Within r2SCAN, Sc2OSe2 (space group I4/mmm) is found to have a formation energy per atom of -2.35 eV/atom.

AcTe (space group P6_3/mmc) was studied in r2SCAN, where its formation energy per atom equals -1.74 eV/atom.

Pt3O6(NO2)(NO3) (space group P312) was studied in r²SCAN+D4, where its formation energy per atom equals -0.36 eV/atom.

BaHgGe2Se6 (space group P1) was studied in r2SCAN, where its formation energy per atom equals -0.76 eV/atom.

When GeS (Pnma) is measured, the formation enthalpy is -69 kJ/mol (298 K). GeS (space group P2_13) was studied in r²SCAN+rVV10, where its formation energy per atom equals -0.23 eV/atom.

Within HSE06, CdGaPS (space group Pmn2_1) is found to have a formation energy per atom of -0.62 eV/atom.

Within r²SCAN+rVV10, ThRhSb (space group Pnma) is found to have a formation energy per atom of -1.08 eV/atom.

Experimentally, La2O3 (P-3m1) has a formation enthalpy of -1792 kJ/mol (powder, 298.15 K, assessed combustion and solution calorimetry). Within r2SCAN, hexagonal La2O3 (space group P-3m1) is found to have a formation energy per atom of -3.68 eV/atom.

Lu4NH4 (space group P-3m1) was studied in PBE, where its formation energy per atom equals -0.80 eV/atom.

Within r²SCAN+rVV10, C54 TiGe2 (space group Fddd) is found to have a formation energy per atom of -0.43 eV/atom.

ScZr2O5Br (space group P21/c) was studied in r²SCAN+D4, where its formation energy per atom equals -3.53 eV/atom.

RhReAs2Te2 (space group P21212) was studied in r²SCAN+rVV10, where its formation energy per atom equals -0.33 eV/atom.

InBO2 (space group P6_3/m) was studied in r2SCAN, where its formation energy per atom equals -1.92 eV/atom.

Ru3Al2B2 (space group Cmmm) (treated as non-magnetic) was studied in r2SCAN, where its formation energy per atom equals -0.21 eV/atom.

Experiment gives PbSeO3 (P21/m) a formation enthalpy of -127.3 kcal/mol (298 K). PbSeO3 (space group P2_1/m) was studied in HSE06, where its formation energy per atom equals -0.99 eV/atom.

KC4N3 (space group P-1) was studied in r2SCAN, where its formation energy per atom equals 0.09 eV/atom.